Calculated properties

Rb2MgMnF6 [Fm-3m], spins ferromagnetic | PBEsol | magnetic moment 0.50 μ_B/atom
Co2NiIn [P4/mmm] | MACE-MPA-0 (machine-learned potential) (remark: doubtful: it relaxed to a cell whose proportions differ from the given one's by over 8%) | Hill shear modulus 61.49 GPa | modulus of elasticity (Hill average) 163.0 GPa | single-crystal elastic constant C11 199.1 GPa | single-crystal elastic constant C12 150.3 GPa | single-crystal elastic constant C13 125.9 GPa | single-crystal elastic constant C33 198.6 GPa
La2ZrSn2 [Immm] | SevenNet-l3i5 (machine-learned potential) (remark: without LO-TO splitting) | highest-frequency Γ mode without LO–TO splitting 145 1/cm
LaYO2Te [I4mm] | BLYP | effective mass of electrons 5.46 m0
CSe2 [P42/mnm] | r2SCAN+D3(BJ) (remark: doubtful) | effective mass of electrons 1.13 m0
CsMoTeO6 [P312] | MACE-MPA-0 (machine-learned potential) | volume 19.4 A^3/atom
Mg3Pd4Hg2 [P-3m1] | PET-MAD-S 1.6 (machine-learned potential) | formation energy from the elements -0.50 eV per atom
TaCo4Al5 [P4/mmm], +1% biaxial strain in the (001) plane | r2SCAN+rVV10 | DOS near EF (about ±0.2 eV) 0.438 states/eV per atom | strain energy per atom 2.702 meV atom⁻¹ | avg. in-plane stress (+ = tension) 3.307 GPa
AgGe2Te3 [C2/m], C2/m order | MACE-MPA-0 (machine-learned potential) | B0 48 GPa
Y3FeMg5 [P-62m] | HISS (remark: not the ground state) | magnetic moment 0.31 μ_B/atom
Ga3Al2N3P2 [Cm] | PET-OMat-S (machine-learned potential) | elastic Debye temperature θD 577.3 K
Ag2PdAu9 [C2/m] | MACE-MPA-0 (machine-learned potential) | formation energy from the elements -0.06 eV per atom
Sr2IrGe [R3m] | HSE06 | B0 26 GPa
SrB6 [Pm-3m] | MS0 | computed Eg^dir 0.149 eV [expt.: band gap 1.0 eV (cubic hexaboride (CaB6 type), 20 K, ARPES)]
Sr2RuPd3Ga4 [P-4m2] | PBEsol | DOS near EF (about ±0.2 eV) 0.443 states/eV per atom
Fe2MnPdNi4 [P4/mmm] | HSE03 | computed electronic band gap 0.00 eV
YOI [R-3m] | PET-OMAD-S+D3(BJ) (machine-learned potential) | B0 49 GPa
Cr3Au [Pm-3n] | r2SCAN | formation energy from the elements 0.57 eV per atom
Tl2PbSe3 [C2/m] | SOGGA (remark: doubtful: it includes the strain energy of another functional's geometry) | formation energy from the elements -0.31 eV per atom
C6H16O14 [P-1] | HSE06+D3(BJ) | computed Eg^dir 7.017 eV | hole eff. mass (directional harmonic avg.) 1.701 m0
ordered K0.25Rb0.75LiTe [I4mm] | PBEsol | volume 30.8 A^3/atom
CeRuCo [Imma] | PET-OMat-S (machine-learned potential) | Hill shear modulus 11.88 GPa | modulus of elasticity (Hill average) 34.59 GPa | polycrystalline Poisson's ratio ν (Hill average) 0.455 | longitudinal sound velocity vl (polycrystalline) 3.778 km s⁻¹ | polycrystalline shear wave velocity 1.083 km s⁻¹ | elastic Debye temperature θD 144.7 K
PbCd3S3Se [R3m], at 6 GPa | HSE06 | ΔV/V0 -9.392 %
TiCo6Ge6 [P6/mmm] | r2SCAN+rVV10 | DOS near EF (about ±0.4 eV) 0.631 states/eV per atom
Ba2Nb5O9 [P4/mmm] | LDA | DOS near EF (about ±0.4 eV) 0.213 states/eV per atom
Cu4Zn2SnGeSe8 [C2] | TPSSh | computed Eg^dir 0.712 eV
GaB4As3PSb [P1], at 12 GPa | r2SCAN | hole eff. mass (directional harmonic avg.) 0.225 m0
CaCdOS [P63mc], +0.5% uniaxial strain along [0001] | PBEsol | effective mass of electrons 0.25 m0
Cu2SnTe3 [Cmc21], -1% biaxial strain in the (001) plane | PBEsol | volume 27.7 A^3/atom
Mg2Sn2PAs3 [Pm] | PBEsol | volume 26.9 A^3/atom
rutile VO2 [P42/mnm], +2.4% uniaxial strain along [110] | PBEsol | volume 9.8 A^3/atom [expt.: unstrained VO2 (P42/mnm): volume 9.77 Å³/atom (diffraction)]
AgPd7Al8 [Cm] | PET-OMat-S (machine-learned potential) | volume 15.9 A^3/atom